According to PET-OMAD-S (machine-learned potential), W4Hf3Si5 (Cm) (+1.5% biaxial strain in the (001) plane) has a volume per atom of 17 Å³/atom.
At the DFT-PBE level, LaAlH6 (R-3m, rhombohedral) shows a volume per atom of 10 Å³/atom.
At the r²SCAN+rVV10 level, Sn4SSe3 (P-1, triclinic) (remark: doubtful: the k-mesh, or the interpolation on it, may be too coarse) shows a volume per atom of 26 Å³/atom.
According to DFT (LDA), NbAsI (P3m1, trigonal) has a volume per atom of 23 Å³/atom.
At the PET-OMat-S (machine-learned potential) level, Mg3SeTe2 (Immm, orthorhombic) shows a volume per atom of 25 Å³/atom.
According to DFT-PBEsol, Fe2Co2PdNi3 (Pmm2) has a volume per atom of 11 Å³/atom.
At the CHGNet 0.3.0 (machine-learned potential) level, HgBa2Ca2Cu3O8 (P4/mmm, tetragonal) (+1.5% biaxial strain parallel to (100)) shows a volume per atom of 16 Å³/atom.
According to DFT-PBE, zirconium monosilicide (Cmcm, orthorhombic) has a volume per atom of 21 Å³/atom. In the lab, it shows a volume of 17.49 Å³/atom (diffraction).